Computed values

| crystal | space group | functional | average volume per atom [Å³ per atom] | observed |
|---|---|---|---|---|
| Ba2Cl2Cu3O4 | I4/mmm, No. 139 | rev-vdW-DF2 | 19.3 | volume 19.10 Å³/atom (diffraction) |